Computed values

Calculations on FeGeSSe (Pmc21) with MACE-MPA-0 (machine-learned potential) (remark: not the ground state) yield a Debye temperature from elastic wave velocities of 248.6 K.
With GGA-PBE, we obtain for LuNbO4 (P-4m2) a V/N of 11.5 Å³/atom.
With GGA-PBEsol, we obtain for Cs2Ba2Cl5Br (Cmmm) a m_e* of 0.45 m_0.
Experimentally, unstrained MgO (rocksalt, Fm-3m) has a highest zone-centre phonon of 396 cm⁻¹ (single crystal, 300 K, infrared spectroscopic ellipsometry). With GGA-PBE, we obtain for SOD-magnesium oxide ((001) biaxial strain, ε = -1%) (remark: without LO-TO splitting) a highest optical phonon frequency at Γ of 689 cm^-1.
Measurements on unstrained Na3Sb (P63/mmc) find a volume of 29.48 Å³/atom (diffraction). Calculations on hexagonal sodium antimonide ((0001) biaxial strain, ε = +1.5%) with GGA-PBEsol yield a V/N of 29.5 Å³/atom.
Calculations on W2Mo2Se3Te5 (P3m1) with HSE06@PBE (remark: doubtful: the step to a band edge, which was taken from another method's bands, may not hold here) yield a calculated minimum direct band gap of 0.808 eV.
With PET-MAD-S 1.6 (machine-learned potential), we obtain for In3Al3P3Sb2As (Amm2) a V/N of 25.9 Å³/atom.
With r²SCAN, we obtain for TiHf4B5 (Immm) a DOS within ~0.2 eV of E_F of 0.536 states/eV per atom.